Calculated properties

CaHfO₂S (P4/mmm) (under an applied pressure of 9 GPa) was studied in r²SCAN, where its calculated smallest direct gap equals 3.185 eV. Sb₂Se₃ (Pnma) (+1.5% biaxial strain in (100), no Poisson relaxation) was studied in HSE06@PBE, where its calculated smallest direct gap equals 1.283 eV. When unstrained Sb2Se3 (Pnma) is measured, the smallest direct gap is 1.22 eV. Se (P3₁21) (-1% biaxial strain parallel to (0001)) was studied in vdW-DF2, where its calculated smallest direct gap equals 0.646 eV. Experiment gives unstrained Se (P3221) a smallest direct gap of 1.95 eV (at an unstated temperature). ordered Ba₀.₅Sr₀.₅HfO₃ (Fm3̄m) was studied in HSEsol, where its calculated smallest direct gap equals 5.017 eV. Within PBEsol0, Ga6AlSb2As5 (Cm) is found to have a calculated smallest direct gap of 1.291 eV. Within PBE, LuAgZnP₂ (P3m1) is found to have a calculated smallest direct gap of 0.862 eV. Within HSE03, a freestanding sheet of MoSe₂ (uniaxial strain ε_xx = +0.5%, x ∥ shortest lattice vector) is found to have a calculated smallest direct gap of 1.721 eV. ordered MgS₀.₅Se₀.₅ (P3m1) (under an applied pressure of 4 GPa) was studied in BLYP, where its calculated smallest direct gap equals 3.151 eV. Within rSCAN, Zn₃GeO₄ (R3m) is found to have a calculated smallest direct gap of 1.135 eV. ordered W₀.₅Mo₀.₅S₂ (P6̄m2) ([0001] axis strained uniaxially by +2.4%) was studied in LDA, where its calculated smallest direct gap equals 1.628 eV. In the lab, unstrained W0.5Mo0.5S2 (alloy, P63/mmc) shows a smallest direct gap of 1.86 eV (300 K, A exciton transition energy, exciton binding not added). A sheet of GeSe (+1.5% biaxial strain in its plane) was studied in PBEsol, where its calculated smallest direct gap equals 1.017 eV. A freestanding sheet of WTe₂ (ε_biax = -1.5% in plane) was studied in HSE06@PBE (remark: doubtful: the step to a band edge, which was taken from another method's bands, may not hold here), where its calculated smallest direct gap equals 1.799 eV. Within rev-vdW-DF2, NaCa₂LaTi₄O₁₂ (P4̄2m) (+1.6% biaxial strain in (100), no Poisson relaxation) is found to have a calculated smallest direct gap of 1.805 eV. ordered Ge₀.₂₅Si₀.₇₅O₂ (P2/m) was studied in rev-vdW-DF2, where its calculated smallest direct gap equals 3.740 eV. ordered AlP₀.₂₅As₀.₇₅ (Pmm2) was studied in TPSS, where its calculated smallest direct gap equals 1.470 eV. Within GW (G0W0@LDA), MgTiO₃ (R3m) is found to have a calculated smallest direct gap of 4.680 eV. In experiments on MgTiO3 (geikielite, R-3), the band gap is 3.7 eV. thiogallate-type CdAl₂Se₄ was studied in PBE0@PBE, where its calculated smallest direct gap equals 3.681 eV. Experimentally, it has a band gap of 3.08 eV (13 K, optical energy gap). Within PBEsol, pyrochlore La₂Ti₂O₇ (Fd3̄m) is found to have a calculated smallest direct gap of 2.868 eV. Measurements on La2Ti2O7 (monoclinic perovskite, P21) find a band gap of 3.8 eV. Within WC, Hf₃SnS₈ (P2/m) is found to have a calculated smallest direct gap of 1.000 eV. Cs₂PbCdBr₆ (P4/mmm) was studied in r²SCAN (remark: doubtful), where its calculated smallest direct gap equals 2.448 eV. Within PBEsol, LaYO₃ (P3m1) ([0001] axis strained uniaxially by +1.5%) is found to have a calculated smallest direct gap of 4.381 eV. HfGeO4 (I41/a) was studied in PBE, where its calculated smallest direct gap equals 4.025 eV. Within HSE06@PBE, ordered Sn₀.₅Ge₀.₅S₀.₅Se₀.₅ (P2₁/m) is found to have a calculated smallest direct gap of 1.242 eV. A freestanding sheet of ordered GeS₀.₅Se₀.₅ was studied in LDA, where its calculated smallest direct gap equals 1.048 eV.